Calculated properties

When rhombohedral AuAg$_{2}$NiIn intermetallic [R3m] is calculated with SevenNet-l3i5 (machine-learned potential), the second-order elastic constant C$_{44}$ is 23.14 GPa, the ν$_{H}$ is 0.423, the isotropic aggregate V$_{P}$ is 3.414 km s⁻¹, the transverse sound velocity v$_{t}$ of the polycrystalline aggregate is 1.250 km s⁻¹ and the Debye temperature derived from elastic moduli is 162.2 K.
As measured, unstrained TiO2 (P42/mnm) has a volume of 10.39 Å³/atom (300 K, diffraction). We ran LDA on rutile (TiO$_{2}$) (+1% biaxial strain in the (001) plane) and found that its mean atomic volume is 10.2 Å3/atom.
Experimentally, Te (P3121) has a bulk modulus of 19.4 GPa (trigonal chain structure, high-pressure x-ray diffraction). When trigonal Te is calculated with PET-OMat-S+D3(BJ) (machine-learned potential), the bulk modulus is 34 GPa.
We ran AM05 on orthorhombic NbWO$_{4}$ (niobium tungsten oxide) [Cmmm] (+0.8% biaxial strain in the (001) plane) (remark: doubtful: the average over energy may be far from the value at the Fermi level itself, and can even change the other way) and found that its electronic DOS in a window of about ±0.2 eV centered on the Fermi energy is 0.482 states/eV per atom.